formula  symmetry  functional  result  measured
L12 CoNi3  Pm-3m  PET-OMat-S (machine-learned potential)  energy relative to the R$\bar{3}$m phase 13.64 meV per atom  -
vacancy-ordered double perovskite Rb$_2$SnCl$_6$  -  r2SCAN0  calculated energy band gap 4.90 eV  optical gap 4.42 eV (powder, diffuse reflectance)